Calculated properties

At the DFT (LDA) level, cubic Laves phase Co2Yb (biaxially strained by +1% in the (001) plane) (remark: doubtful) shows a volume per atom of 13.0 A^3/atom. Measurements on unstrained Co2Yb (Fd-3m) find a volume of 15.04 Å³/atom (diffraction).
According to DFT-PBEsol, AlBAs2 (#160) (ε_[1-100] = -1%, uniaxial) has a volume per atom of 18.0 A^3/atom.
At the DFT-PBEsol level, ZnHf2N (#166) (biaxially strained by +1.2% in the (0001) plane) shows a volume per atom of 15.3 A^3/atom.
According to DFT-r2SCAN, VW (Fd-3m) (+1.5% biaxial strain in the (111) plane) has a volume per atom of 14.8 A^3/atom.
At the PET-OMAD-S (machine-learned potential) level, SnIn2Ag (#8) shows a volume per atom of 23.2 A^3/atom.
At the DFT-r2SCAN level, RbLi2H3 (Immm) shows a volume per atom of 13.3 A^3/atom.
At the SevenNet-0 (machine-learned potential) level, CuNiRu (#99) shows a volume per atom of 12.4 A^3/atom.
According to MACE-MPA-0 (machine-learned potential), BaSrPt2Ni2 (Imm2) has a volume per atom of 19.6 A^3/atom.
At the SevenNet-l3i5 (machine-learned potential) level, Al4CdAs4S (#160) (biaxially strained by +1% in the (10-10) plane) shows a volume per atom of 24.3 A^3/atom.
According to DFT-r2SCAN, Ga4GeAs2Se (#121) has a volume per atom of 23.2 A^3/atom.
According to PET-OMAD-S (machine-learned potential), Sn2PbZnP3Sb (#1) (biaxially strained by +0.5% in the (100) plane) has a volume per atom of 26.7 A^3/atom.
According to PET-OMat-S (machine-learned potential), Sc4Au3In (R-3m) (at 1.5 GPa) has a volume per atom of 20.1 A^3/atom.
According to MACE-MPA-0 (machine-learned potential), ordered TiTaSi0.25Ge0.75 (#38) (biaxially strained by -1.2% in the (100) plane) has a volume per atom of 16.8 A^3/atom.
At the PET-MAD-S 1.6 (machine-learned potential) level, Ir2Zr2La (#139) shows a volume per atom of 22.8 A^3/atom.
At the DFT-PBEsol level, ordered Ga1.5Al0.5AsN (#156) shows a volume per atom of 16.6 A^3/atom.
At the DFT-r2SCAN level, B3N2P (#119) shows a volume per atom of 7.7 A^3/atom.